Calculated properties

Sr2ZnS2F2 (P-4m2, #115)
functional: evGW@r²SCAN
calculated band gap: 5.00 eV

Bi4O7 (P-1, #2), biaxial ε_∥ = +2%, (001) plane
functional: evGW0@r²SCAN
calculated band gap: 2.45 eV
measured: unstrained Bi4O7 (P-1): band gap = 1.82 eV (powder, UV-vis diffuse reflectance)

In3AlAsSb3 (Cm, #8)
functional: TASK
calculated band gap: 0.55 eV

AgCuTl2Te4 (I-4, #82), using the AgCuIn2Te4 cell parameters
functional: MS2
calculated band gap: 0.00 eV

MgCdZn2S4 (R3m, #160), ε_[11-20] = -1.2%, uniaxial
functional: PBEsol+U
calculated band gap: 1.65 eV

SnSi2 (C2/m, #12), using the GeSi2 cell parameters
functional: DFT-LDA
calculated band gap: 0.00 eV

Mg3BN3 (P63/mmc), -2% biaxial strain in the (0001) plane
functional: TASK
calculated band gap: 3.18 eV

GaSb (gallium antimonide)
functional: HSE
calculated band gap: 0.83 eV
measured: band gap = 0.7 eV (zincblende, 300 K)

MnTe (Cmc21), +2.4% biaxial strain in the (100) plane, other dimensions held
functional: DD-RSH-CAM
calculated band gap: 3.15 eV
measured: unstrained MnTe (P63/mmc): band gap = 1.27 eV

2H-niobium disulphide, ε_[11-20] = +3%, uniaxial
functional: HISS
calculated band gap: 0.00 eV
measured: unstrained NbS2 (P63/mmc): band gap = 0 eV (a metal, no gap)

MoPt2-type VNi2
functional: LDA (VWN)
calculated band gap: 0.00 eV

LiGaSe2 (P-4m2)
functional: HSE
calculated band gap: 2.36 eV
measured: LiGaSe2 (Pna21): band gap = 3.66 eV (at 80 K, from the optical absorption edge, on a single crystal)

GaNbO4 (gallium niobate) (I-4, #82), ε_[110] = -1%, uniaxial
functional: DD-RSH-CAM
calculated band gap: 9.43 eV

Ni3N (P-6m2), on the lattice of Mn3N
functional: PBEsol+SOC
calculated band gap: 0.00 eV
measured: unstrained Ni3N (P6322): band gap = 0 eV (metallic, no gap)

Cu2NiZrO4 (P2/m, #10)
functional: revPBE0
calculated band gap: 3.87 eV

Al2B2P3As (P3m1, #156), shear strain of +1.5% between the [0001] and [11-20] directions
functional: DFT-LDA
calculated band gap: 0.00 eV

Hf3ZrCN3 (Pm-3m, #221), biaxial ε_∥ = -0.8%, (110) plane
functional: HSE
calculated band gap: 0.00 eV

Ca5SeS3Te (Cm, #8)
functional: HSE
calculated band gap: 2.93 eV

SiAsS (P-1), -1.2% uniaxial strain along [100]
functional: HSE06+D3
calculated band gap: 2.06 eV

Ti2Nb2N3 (I4/mmm, #139)
functional: HSEsol
calculated band gap: 0.00 eV

YVO4 (I41/amd)
functional: DFT-LDA
calculated band gap: 2.96 eV
measured: optical gap = 3.7 eV (powder, 295 K, inflection point of the photoluminescence excitation edge)

Cd3SSe2 (P3m1, #156)
functional: GGA-PBEsol
calculated band gap: 0.57 eV

CsNa2CuS2 (I4/mmm, #139)
functional: HSE
calculated band gap: 3.24 eV

RuNiCu (P4mm, #99)
functional: HISS
calculated band gap: 0.00 eV

Nb10SnPb (C2/m, #12), ε_[100] = -0.75%, uniaxial
functional: HSEsol
calculated band gap: 0.00 eV

TiNi6Si4 (P-6m2, #187)
functional: vdW-DF3-opt2
calculated band gap: 0.00 eV

Sb2SeS3 (Cm)
functional: r²SCAN+D3(BJ)
calculated band gap: 1.40 eV

chalcopyrite-type CuPN2, ε_[001] = -3.6%, uniaxial
functional: HSE
calculated band gap: 3.23 eV

ZnNi2In (P4/mmm)
functional: HSEsol
calculated band gap: 0.00 eV

zinc blende beryllia, biaxial ε_∥ = -1%, (110) plane
functional: GGA-PBEsol
calculated band gap: 6.70 eV
measured: unstrained BeO (P63mc): band gap = 10.6 eV

Ba3SrPb2S8 (C2), on the lattice of Ba3SrSn2S8
functional: WC
calculated band gap: 1.56 eV

Sc6O (P-31m, #162), at 0.5 GPa
functional: HSE
calculated band gap: 0.00 eV